DFT results

[r2SCAN+rVV10] anti-K2NiF4-type K₄OBr₂: volume = 30.4 Å³ per atom [experimental value: volume = 31.25 Å³/atom (diffraction)]
[the study of a defect (r2SCAN, against HSE06's band edges)] CuInSiS4 [I-4], S vacancy: defect's formation energy in mid-gap, under the growth that favours it = 1.24 eV
[r2SCAN+U] orthorhombic vanadium(III) phosphate [Cmcm]: shear modulus = 69 GPa, Young's modulus = 173 GPa
[r2SCAN] MnLi₂N₂ [Ibam], (010) surface plane: surface energy = 0.75 J/m²
[HSE06] La2Sn2O7 [Fd-3m]: computed least direct gap = 4.40 eV [experimental value: band gap = 4.5 eV (pyrochlore)]
[r2SCAN] ordered CdTe₀.₂₅S₀.₇₅ [P4̄3m]: volume = 27.6 Å³ per atom
[r2SCAN] CsHgTe [C2/m]: density = 5.15 g/cm³, energy above competing phases = 78 meV/atom, cohesive energy = 1.86 eV/atom
[r2SCAN] Fe8Co [I4/mmm], neutral Co vacancy, Co-rich: formation energy = 2.40 eV